Crystal; Symmetry; System; Theory; Result; observed
Si3Ge5; Pmm2; (100) in-plane biaxial strain of -1.5%; r²SCAN; "longest distance from Ge to its first shell of neighbours 2.431 Å; strain normal to the (100) plane 0.690 %"; -
Ge4SSe3; Pm; biaxially strained by -3% in the (001) plane, cell otherwise fixed; PBE0; computed band gap 1.4 eV; GeS0.25Se0.75 (alloy, Pnma): band gap 1.27 eV (nanostructure, diffuse reflectance)
D03 Fe3Ga; -; ferromagnetic configuration; TPSS; computed band gap 0.0 eV; -
MnFePtPd; Pmmm; at 10 GPa; PBEsol; "longest distance from Fe to its first shell of neighbours 2.668 Å; change in volume -4.522 %"; -